## LiLuMgN<sub>2</sub> [P3m1, trigonal]
Slack's formula on r2SCAN's elastic constants results
phonon thermal conductivity at T = 300 K (Slack model): 53.3 W/(m·K)

## LuYCl<sub>3</sub> [C2/m, monoclinic]
r2SCAN+rVV10 results
mass per unit volume: 4.96 g/cc
energy above the convex hull of competing phases: -2 meV/atom
E<sub>coh</sub>: 4.75 eV per atom

## NaHg [Fd-3m, cubic]
DFT-r2SCAN results
calculated band gap: 0.00 eV

## NdOsRhB<sub>2</sub> [Fdd2, orthorhombic]
PET-OMat, Reuss's bound at 300 K (on a structure that the potential relaxed and DFT didn't) results
Reuss bulk modulus at 300 K from a machine-learning interatomic potential: 191 GPa

## CsTiBO<sub>4</sub> [Imm2, orthorhombic]
DFT-r2SCAN results
calculated band gap: 3.70 eV

## LaAu2Si2 [I4/mmm]
DFT-r2SCAN results
volume: 19.6 A^3/atom
lab value: volume = 19.15 Å³/atom (diffraction)

## Ge4Si [I41/a]
DFT-HSE06 results
calculated smallest direct gap: 1.57 eV
lab value: Si0.2Ge0.8 (hexagonal (lonsdaleite, 2H) random alloy, P63/mmc): band gap = 0.57 eV (nanostructure, 4 K, photoluminescence)

## Sr<sub>2</sub>ScHO<sub>3</sub> [I4mm, tetragonal]
DFT-HSE06 results
calculated band gap: 5.54 eV

## Li<sub>3</sub>IrH<sub>4</sub> [Cmcm, orthorhombic]
DFT-HSE06 results
calculated smallest direct gap: 0.72 eV

## K2GaPb6 [P-3m1]
DFT-PBEsol results
ω<sub>ln</sub>: 3.6 meV
London penetration depth λ<sub>L</sub> in the clean limit: 83 nm
ξ<sub>0</sub> (clean limit): 101 nm
relative width of the superconducting gap distribution on the Fermi surface: 30 %
λ⟨ω²⟩: 41 meV²

## Ca6BiAsN2 [P4/mmm]
r2SCAN+rVV10 results
mass per unit volume: 4.16 g/cc
energy above the convex hull of competing phases: 8 meV/atom
E<sub>coh</sub>: 4.13 eV per atom

## Ba<sub>2</sub>MgMoN<sub>4</sub> [P2<sub>1</sub>, monoclinic]
DFT-HSE06 results
calculated smallest direct gap: 3.68 eV

## KNaTe [Pnma, orthorhombic]
r2SCAN+rVV10 results
mass per unit volume: 3.16 g/cc
energy above the convex hull of competing phases: -53 meV/atom
E<sub>coh</sub>: 2.73 eV per atom

## NaAgTe [P4/nmm, tetragonal]
PBEsol, quasi-harmonic to first order results
PBEsol coefficient of linear thermal expansion (CLTE) at 300 K, averaged over the three axes: 34.8 ×10⁻⁶ K⁻¹
PBEsol Grüneisen parameter γ at 300 K: 2.05
PBEsol thermal pressure coefficient at 300 K: 3.33 MPa/K

## Tl<sub>2</sub>HfSe<sub>3</sub> [C2/m, monoclinic]
DFT-r2SCAN results
electronic dielectric constant: 9.94

## perovskite potassium trifluorozincate
HSE06+D3 results
formation enthalpy: -2.75 eV per atom

## Cs4CaF6 [R-3m]
DFT-r2SCAN results
volume: 25.3 A^3/atom

## ScPdGa [Pnma, orthorhombic]
r2SCAN, for the best-conducting or the mean polarisation results
remark: above a zero of ε1 at 7.02 eV that is too damped to count
energy of the first plasmon for the polarisation of highest conductivity or averaged over polarisations: 13.26 eV

## ThZnGa [P-6m2, hexagonal]
DFT-r2SCAN results
magnetic moment per atom: 0.00 Bohr magnetons per atom

## Mg<sub>2</sub>P<sub>2</sub>Se<sub>6</sub> [R-3, rhombohedral]
DD-RSH-CAM with spin-orbit coupling results
calculated band gap: 3.41 eV

## honeycomb sodium iridate
DFT-r2SCAN results
localized surface plasmon resonance quality factor −ε<sub>1</sub>/ε<sub>2</sub> at 633 nm: 0.00
reflectance (633 nm): 10 %
luminous transmittance in daylight (10 nm film): 95 %
ΔR between polarizations at 633 nm: 5 points
average interband ε<sub>2</sub> from 800 to 2500 nm: 6.6
mean absorption cross section per unit volume of a small sphere in water at wavelengths from 700 to 1350 nm: 11.0 μm² per μm³

## BaPb [Cmcm, orthorhombic]
r2SCAN+rVV10, for the best-conducting or the mean polarisation results
energy of the first plasmon for the polarisation of highest conductivity or averaged over polarisations: 9.54 eV

## Al(SCN)S [P-1, triclinic]
r2SCAN+rVV10 results
energy above the convex hull of competing phases: 178 meV/atom

## barium chloride iodide (BaICl) [P-62m, hexagonal], temperature: 300
Boltzmann equation in PET-MAD, on a structure that the potential relaxed and DFT didn't results
isotropic average of the lattice thermal conductivity κ<sub>l</sub> at 300 K from MLP-based BTE calculations: 0.87 W/(m·K)
κ<sub>ph</sub> at 300 K along the most thermally conductive direction, from the BTE using a machine learning potential (MLP): 0.90 W/(m·K)
LTC in the most thermally resistive direction at 300 K from the phonon Boltzmann equation with MLIP force constants: 0.85 W/(m·K)
MLIP-based Boltzmann-transport lattice thermal conductivity anisotropy (highest/lowest direction) at 300 K: 1.07
average isotopically pure lattice thermal conductivity at 300 K (BTE, machine-learning potential): 0.87 W/(m·K)
avg. phonon linewidth/frequency (300 K, BTE, ML potential): 4.3 %

## Hg<sub>2</sub>Nb<sub>2</sub>O<sub>7</sub> [I4<sub>1</sub>md, tetragonal]
DFT-r2SCAN results
formation enthalpy: -2.00 eV per atom

## AgAl [P213], compare: mixture
LDA against the same mixture results
LDA energy relative to the mixture of competing phases: 2 meV/atom

## Zr<sub>2</sub>Ge [I4/mcm, tetragonal]
DFT-r2SCAN results
magnetic moment per atom: 0.00 Bohr magnetons per atom

## CaBrO<sub>2</sub>(ClO<sub>2</sub>) [C2, monoclinic]
DFT-r2SCAN results
formation enthalpy: -0.74 eV per atom

## lithium metaaluminate (LiAlO<sub>2</sub>) [I4<sub>1</sub>/amd, tetragonal]
DFT-r2SCAN results
mass per unit volume: 3.53 g/cc
energy above the convex hull of competing phases: 31 meV/atom
E<sub>coh</sub>: 5.65 eV per atom
lab value: density = 3.51 g/cm³ (δ)

## post-perovskite MgGeO3 [Cmcm]
DFT-r2SCAN results
mass per unit volume: 5.29 g/cc
energy above the convex hull of competing phases: 140 meV/atom
E<sub>coh</sub>: 5.03 eV per atom
lab value: MgGeO3 (ilmenite, R-3): density = 4.97 g/cm³

## AgInSiTe<sub>4</sub> [I-4, tetragonal]
DFT-r2SCAN results
volume: 32.5 A^3/atom

## NaAsS<sub>2</sub> [Pm, monoclinic]
a fit to the RPA's screening (on r2SCAN's bands) results
inverse screening length: 1.17 Å⁻¹